Calculated properties

Ni6In2C (P4/mmm), neutral N interstitial, 36-atom cell | GGA-PBEsol (remark: doubtful: the cell's symmetry or starting geometry may have kept it from a lower structure) | electronic DOS in a window of about ±0.4 eV centered on the Fermi energy 0.638 states/eV per atom
Sc2Pd3Al (P-3m1), (10-10) surface, 7.8 Å film | HSE06 hybrid DFT | calculated energy gap 0.00 eV
SnGeSSe (Pmmn, orthorhombic), (100) face, 4.0 Å slab | PET-OMat-S (machine-learned potential) | surface formation energy 0.14 J/m2
LaRu2B2, (010) slab, thickness ~9 Å, Nd replacing the outermost La atoms | GGA-PBEsol | mean nearest-neighbour (NN) spacing 2.195 angstrom | distance between the outermost atomic planes 7.495 angstrom | d_NN between a substituted site and the rest of the film 2.882 angstrom
4Hc-TaSe2 (P63mc), Ti substituting for Ta (site 1 of 2), 1 in 16 | r2SCAN+D3(BJ) (remark: doubtful: the cells may differ in a second way, such as a distortion that only some of them made, so their differences needn't come from the stated change) | substitution energy -0.79 eV
Ca2PtNi3 (R-3m), Ba substituting for Ca, 1 in 8 | HISS | electronic DOS in a window of about ±0.4 eV centered on the Fermi energy 0.335 states/eV per atom
Bi4As2S3 (P-3m1, trigonal), tellurium replacing arsenic (TeAs), 1 of 8 replaced | r2SCAN+D3(BJ) | a 4.152 angstrom | c 16.10 angstrom | average of the 6 shortest interatomic distances from the doping site 3.122 angstrom | change in average atomic volume 1.634 %
AgAl3As2Te2 (P-4m2, tetragonal) | r2SCAN meta-GGA | conduction-band effective mass 0.38 m₀
ordered PbSe0.5Te0.5 (Pmn2_1, orthorhombic) | DFT-LDA | calculated energy gap 0.46 eV [expt.: PbSe0.5Te0.5 (alloy, Fm-3m): band gap = 0.3 eV (300 K, optical gap)]
MnPt3O8, neutral vacancy on the oxygen sublattice (VO) (next to 3 Pt) in a sheet, 36-atom supercell | r2SCAN meta-GGA (remark: not the ground state) | distance between the outermost atomic planes 1.998 angstrom | mean outward displacement of first-shell atoms from the defect site -0.067 angstrom | largest displacement magnitude among host-lattice atoms 0.125 angstrom
ilmenite-type zinc metatitanate, (10-11) face, 16.7 Å slab | r2SCAN meta-GGA | surface formation energy 1.27 J/m2
ordered Si0.5Ge0.1Sn0.4 (C2, monoclinic), lead replacing silicon (PbSi) (site 5 of 5), 1 of 15 replaced | r2SCAN meta-GGA | a 5.963 angstrom | unit cell dimension b 29.91 angstrom | c 4.219 angstrom | average of the 4 shortest interatomic distances from the doping site 2.754 angstrom | change in average atomic volume 2.388 %
Ga3AlB4N8 (Pm, monoclinic) | PBEsol+D3(BJ) (remark: doubtful: it includes the strain energy of another functional's geometry) | E_f -0.70 eV atom⁻¹
BaPd2Bi3 (R-3m), neutral Ba vacancy, 24-atom cell | HSE06 hybrid DFT | electronic DOS in a window of about ±0.4 eV centered on the Fermi energy 0.365 states/eV per atom
Zr10Mo10BC14 (P1, triclinic) | HSE06 hybrid DFT | electronic DOS in a window of about ±0.4 eV centered on the Fermi energy 0.374 states/eV per atom
polonium (Pm-3m, cubic), (110) face, 11.7 Å slab | SOGGA | vacuum work function 4.44 eV
ZrRhAs (P-62m, hexagonal), (10-10) face, 22.9 Å slab | HSE06 hybrid DFT (remark: doubtful: the cell's symmetry or starting geometry may have kept it from a lower structure) | electronic DOS in a window of about ±0.2 eV centered on the Fermi energy 0.341 states/eV per atom
WMoSSe3 (Pm) | r2SCAN meta-GGA (remark: doubtful: it includes the strain energy of another functional's geometry) | E_f -0.76 eV atom⁻¹
Pb3CdSn3Te7 (P1) | HSE06 hybrid DFT | calculated max. energy gap near E_F 0.615 eV | calculated energy gap between occupied and unoccupied states 0.615 eV
VCo2Ga3 (P4/mmm, tetragonal), (110) face, 7.9 Å slab | HSE06 hybrid DFT | vacuum work function 4.43 eV
HfPdSi2 (Pmc2_1, orthorhombic), (010) face, 13.9 Å slab | r2SCAN+rVV10+SOC | vacuum work function 3.50 eV
YNi4Ga6 (P-6m2, hexagonal), neutral vacancy on the nickel sublattice (VNi) (8-fold site), 33-atom supercell | PBEsol+DMFT | largest persistent d-electron local moment in the paramagnet 0.052 μB | maximum instantaneous local moment of a d shell 0.978 μB
Bi5SbTe4S5 (Cm) | rev-vdW-DF2 (remark: doubtful: the gap is so narrow that the bands may be inverted) | m_h* (harmonic average over directions) 0.676 m₀
Ir2PdGa3 (P4/mmm) | OFR2 | calculated energy gap 0.00 eV
BaLaTi2O6 (P4/mmm, tetragonal), neutral vacancy on the titanium sublattice (VTi), relative to the pure elements, supercell of 30 atoms | SevenNet-l3i5 (machine-learned potential) | defect formation energy 5.41 eV
YMo2Si2C (P4/mmm, tetragonal), gallium replacing silicon (GaSi), 1 of 16 replaced | r2SCAN meta-GGA | a 4.203 angstrom | c 5.302 angstrom | average of the 5 shortest interatomic distances from the doping site 2.591 angstrom | change in average atomic volume 0.314 %
NbFeS5 (P2_1/m, monoclinic), two-dimensional crystal, 1-layer-thick film | HSEsol (remark: doubtful: the cells may be in different spin or electronic states, so their differences needn't come from the stated change) | maximum site-projected spin moment 2.330 μB
AgNi4Sn (F-43m, cubic) | PET-OMat-S (machine-learned potential) | E_f 0.03 eV atom⁻¹
bixbyite In2O3 (Ia-3) | TM | calculated max. energy gap near E_F 1.151 eV | calculated energy gap between occupied and unoccupied states 1.151 eV [expt.: band gap = 2.9 eV (cubic bixbyite)]
WSTe (Pmma), sheet, 2 layers | HSE06+D3 | calculated smallest valence-to-conduction band gap at the same k-point 1.691 eV
scheelite-type yttrium orthovanadate, iridium replacing vanadium (Ir_V), 25% Ir doping | HSE06 hybrid DFT (remark: doubtful) | maximum site-projected spin moment 0.935 μB
TiAl2 (Pmmn, orthorhombic), (100) face, 6.2 Å slab | r2SCAN meta-GGA | surface formation energy 1.49 J/m2